rhombohedral Sb<sub>2</sub>Te<sub>3</sub> by HSEsol → ε<sub>∞</sub> 37.6; vs expt.: electronic permittivity = 51 (in the basal plane)
GeIn<sub>2</sub>Li<sub>2</sub>Se<sub>6</sub> (space group Cc) by hybrid DFT (HSE06) → average volume per atom 26.7 Å3/atom; vs expt.: volume = 25.68 Å³/atom (296 K, diffraction)
chalcopyrite MgP<sub>2</sub>Si by OFR2 → average volume per atom 20.6 Å3/atom; vs expt.: volume = 20.65 Å³/atom (diffraction)
Tl2Te (space group C2/c) by hybrid DFT (HSE06) → average volume per atom 35.2 Å3/atom; vs expt.: volume = 32.68 Å³/atom (293 K, diffraction)
hexagonal Br<sub>3</sub>La (space group P6<sub>3</sub>/m), geometry optimized at the r²SCAN+rVV10 level by PBEsol-1/2 → calculated minimum direct band gap 4.59 eV; vs expt.: band gap = 5.9 eV
skutterudite CoSb<sub>3</sub> by HSE06+D3 → average volume per atom 21.8 Å3/atom; vs expt.: volume = 23.05 Å³/atom (diffraction)
rock salt CaSe, geometry optimized at the r²SCAN+rVV10 level by hybrid DFT (HSE06) → calculated VBM–CBM gap 2.96 eV; vs expt.: band gap = 3.85 eV (NaCl type, single crystal, 2 K, indirect, X conduction band to Gamma valence band)
half-Heusler CoSbTi by AM05 → elastic stiffness c33 288 GPa, elastic stiffness c44 73.8 GPa, elastic stiffness c66 73.8 GPa
monazite-type samarium(III) phosphate by DFT (r2SCAN) (remark: of the electrons alone, at long wavelengths) → refraction index 1.82, birefringence δ 0.0670
weissbergite (S<sub>2</sub>SbTl) (space group P-1), geometry optimized at the r²SCAN+rVV10 level by B3LYP (remark: it relaxed far from the starting structure) → calculated minimum direct band gap 2.36 eV; vs expt.: smallest direct gap = 1.69 eV (300 K, reflectivity)
millerite (NiS) (space group R3m) by revTPSS → a 9.473 Å, unit-cell edge length c 3.107 Å; vs expt.: a = 9.62, c = 3.16 Å (millerite)
Tb<sub>3</sub>Fe<sub>5</sub>O<sub>12</sub> (terbium iron oxide) (space group Ia-3d) by optB88-vdW (remark: 4f moments left out) → magnetization M 0.25 μB per atom; vs expt.: saturation moment per atom = 0.91 μB (garnet, 0 K)
KBaB5O9 (space group P21/c) by r²SCAN+rVV10 → average volume per atom 12.1 Å3/atom; vs expt.: volume = 12.29 Å³/atom (296 K, diffraction)
1T-Se<sub>2</sub>V by AM05 (remark: it relaxed far from the starting structure) → a 3.263 Å, unit-cell edge length c 7.388 Å; vs expt.: a = 3.36, c = 6.09 Å (1T)
delafossite CuInO2 (space group R-3m) by vdW-DF3-opt2 → average volume per atom 13.9 Å3/atom; vs expt.: volume = 13.60 Å³/atom (diffraction)
sillenite-type Bi<sub>12</sub>O<sub>20</sub>Si by DFT (r2SCAN) → formation energy -1.47 eV/atom
Nb<sub>2</sub>C (niobium carbide) (space group Pnma) by B3LYP → formation energy -0.59 eV/atom; vs expt.: Nb2C (β): formation enthalpy = -195 kJ/mol (298.15 K)
pseudo-hollandite Cr<sub>5</sub>Se<sub>8</sub>Tl by DFT-PBE → a 18.668 Å, unit-cell edge length b 3.665 Å, unit-cell edge length c 8.991 Å, angle β between lattice vectors a and c 104.57 degrees; vs expt.: a = 18.699, b = 3.594, c = 8.942 Å (diffraction, on the paper's own axes)
cyanospinel C<sub>4</sub>CdK<sub>2</sub>N<sub>4</sub> by revTPSS → elastic stiffness c33 19.1 GPa, elastic stiffness c44 3.0 GPa, elastic stiffness c66 3.0 GPa
C<sub>2</sub>MgNa<sub>2</sub>O<sub>6</sub> (space group R-3) by LAK → shear modulus (isotropic average) 45.5 GPa, polycrystalline elastic modulus E 116 GPa, Poisson coefficient ν in the isotropic approximation 0.279, elastic stiffness c11 207 GPa, elastic stiffness c12 58.6 GPa, elastic stiffness c13 43.2 GPa
Tl6SeI4 (space group P4/mnc) by optB86b-vdW → calculated minimum direct band gap 1.41 eV; vs expt.: band gap = 1.86 eV (tetragonal, direct)
zinc blende AlP (space group F-43m) by revPBE → ε<sub>∞</sub> 8.01; vs expt.: electronic permittivity = 7.5 (sphalerite, derived from refractive index measurements)
IrS2 (space group Pnma), on the r2SCAN structure by RPA → formation energy -0.45 eV/atom; vs expt.: formation enthalpy = -33 kcal/mol (298 K)
lacunar spinel GaSe<sub>8</sub>V<sub>4</sub> (space group F-43m) by LAK → a 10.369 Å; vs expt.: a = 10.135 Å (diffraction)